At the DSH level, CH3N3O2Se (P-1) (at 4 GPa) shows a computed band gap of 6.76 eV.
According to vdW-DF3-opt1, V5Te2 (I4/mmm) has a density of states within about 0.2 eV of the Fermi level of 0.963 states/eV per atom.
At the DFT (PBEsol) level, Yb2O2S (P-3m1, No. 164) (at 3 GPa) (remark: 4f levels left out) shows a hole mass (harmonic mean over directions) of 0.865 m_e.
At the MACE-MPA-0 (machine-learned potential) level, the zirconium niobium oxide Zr3NbO8 (Pmm2, No. 25) (remark: without LO-TO splitting) shows a highest zone-center phonon frequency of 650 cm⁻¹.
At the vdW-DF-cx level, intermetallic IrNiCu2 (C2/m, No. 12) (+2% biaxial strain in the (100) plane, other dimensions held) shows a density of states within about 0.2 eV of the Fermi level of 1.100 states/eV per atom and a mean Fermi velocity of 2.605 10⁵ m/s.
At the MS0 level, Fe2P2N3Br3 (P1, No. 1) (remark: doubtful: it includes the strain energy of another functional's geometry) shows a formation energy of -0.05 eV per atom.
According to HSE06 hybrid DFT, the yttrium gallium aluminum silicide Y2GaAl4Si (Amm2, No. 38) has a computed band gap of 0.00 eV.
At the HSE06 hybrid DFT level, intermetallic Co3CuAl3 (R3m, No. 160) (+1.5% uniaxial strain along [0001]) shows a net magnetic moment of 0.73 μB per atom.
According to r2SCAN meta-GGA, intermetallic Hf11Mo (Immm, No. 71) has a volume of 21.7 Å³ per atom.
At the WC level, the cobalt germanide CoGe4 (P3121, No. 152) shows a density of states within about 0.4 eV of the Fermi level of 0.263 states/eV per atom.
According to PET-OMat-S (machine-learned potential), Mn3Ba2Sb2O2 (I4/mmm, No. 139) (remark: doubtful: it relaxed to a cell whose proportions differ from the given one's by over 8%) has a lowest optical phonon at the zone centre (negative if imaginary) of 55.44 cm⁻¹.
According to r2SCAN meta-GGA, ZnMnBa2O2SeS (P3m1, No. 156) has a volume of 22.7 Å³ per atom.
At the DFT (PBEsol) level, the scandium copper oxide Sc3CuO (Cmcm, No. 63) (-1% uniaxial strain along [100]) shows a volume of 15.6 Å³ per atom.
According to r2SCAN meta-GGA, Mg2PtO4 (Cmmm) has a formation energy of -2.03 eV per atom.
According to PBEsol+U, MnSnSb2O8 (Cmmm) (remark: not the ground state) has a density of states within about 0.4 eV of the Fermi level of 0.134 states/eV per atom, a spin polarisation near the Fermi level of 92.09 % and a largest spin moment on one atom of 4.552 μB.
According to DFT (PBEsol), intermetallic NbV4Rh5 (P4/mmm, No. 123) (+1.2% uniaxial strain along [100]) has a density of states within about 0.2 eV of the Fermi level of 1.090 states/eV per atom, an energy relative to the unstrained cell of 2.100 meV/atom and a uniaxial stress, positive in tension of 3.962 GPa.
At the r²SCAN+D3(BJ) level, HfSnS3Se (Pm) shows a shear modulus (Hill average) of 21.21 GPa, a Young's modulus (Hill average) of 52.89 GPa and a Poisson's ratio (Hill average) of 0.246.
According to vdW-DF-cx, RhRb3ClF5 (Cm, No. 8) has a volume of 22.5 Å³ per atom.
According to DFT (PBEsol), intermetallic CaPdSn2 (Cmcm, No. 63) has a volume of 22.6 Å³ per atom.
At the r2SCAN meta-GGA level, the niobium phosphide NbP (I41md, No. 109) shows an elastic constant C44 of 108.7 GPa, a Poisson's ratio (Hill average) of 0.256, a longitudinal speed of sound in a polycrystal of 7.334 km/s, a transverse speed of sound in a polycrystal of 4.202 km/s and an elastic Debye temperature of 552.3 K. When NbP (I41md) is measured, the C44 is 109 GPa (tetragonal non-centrosymmetric, single crystal, 77 K, ultrasound pulse-echo).
At the PBEsol+DMFT level, the calcium rhodium oxide CaRhO (P42/mmc, No. 131) (on the lattice of CaRhN) shows a largest lasting moment of a d shell in the paramagnet of 0.282 μB, a largest instantaneous moment of a d shell of 1.199 μB and a mass enhancement of the quasiparticles of 1.356.
At the r2SCAN meta-GGA level, BaPdPO6 (P312) shows a shear modulus (Hill average) of 47.31 GPa, a Young's modulus (Hill average) of 125.0 GPa, an elastic constant C11 of 228.6 GPa, an elastic constant C12 of 110.6 GPa, an elastic constant C13 of 63.21 GPa and an elastic constant C33 of 155.4 GPa.
At the SevenNet-l3i5 (machine-learned potential) level, Ce2GaAl4Si (Amm2) (remark: doubtful: it relaxed to a cell whose proportions differ from the given one's by over 8%; without LO-TO splitting) shows a highest zone-center phonon frequency of 315 cm⁻¹.
According to DFT-LDA, Mn3Ge (P63/mmc) has a formation energy of -0.04 eV per atom.
According to DFT (PBEsol), intermetallic MnFeCo2Ni4 (Pmm2, No. 25) (-4.5% biaxial strain in the (001) plane) has a net magnetic moment of 1.30 μB per atom.
At the r2SCAN meta-GGA level, intermetallic Ni3Au4 (I4/mmm, No. 139) (-1.2% uniaxial strain along [100]) shows a net magnetic moment of 0.20 μB per atom.
At the r2SCAN meta-GGA level, Sn2Pb3Si3 (Amm2) (-0.75% biaxial strain in the (001) plane) shows an energy relative to the unstrained cell of 0.795 meV/atom and a mean in-plane stress, positive in tension of -0.556 GPa.
At the DFT (PBEsol) level, intermetallic Rh3Cd2In (P4/mmm, No. 123) (remark: without LO-TO splitting) shows a highest zone-center phonon frequency of 197 cm⁻¹.
According to r2SCAN meta-GGA, Si3C2Sn (P3m1, No. 156) (-0.75% biaxial strain in the (0001) plane) has a strain normal to the (0001) plane of 0.246 %.
At the mBJ level, wurtzite-derived ZnSiN2 (+3% shear strain between [001] and [100]) shows a computed smallest direct gap of 4.741 eV.
According to DFT (PBEsol), NiCuIr (Imma) (at 4.5 GPa) has a net magnetic moment of 0.18 μB per atom.
According to HSE06 hybrid DFT, NbVB6 (Cm) has a density of states within about 0.2 eV of the Fermi level of 0.109 states/eV per atom, a shear modulus (Hill average) of 249.0 GPa, a Young's modulus (Hill average) of 575.9 GPa, a Poisson's ratio (Hill average) of 0.157, a longitudinal speed of sound in a polycrystal of 10.82 km/s and a transverse speed of sound in a polycrystal of 6.906 km/s.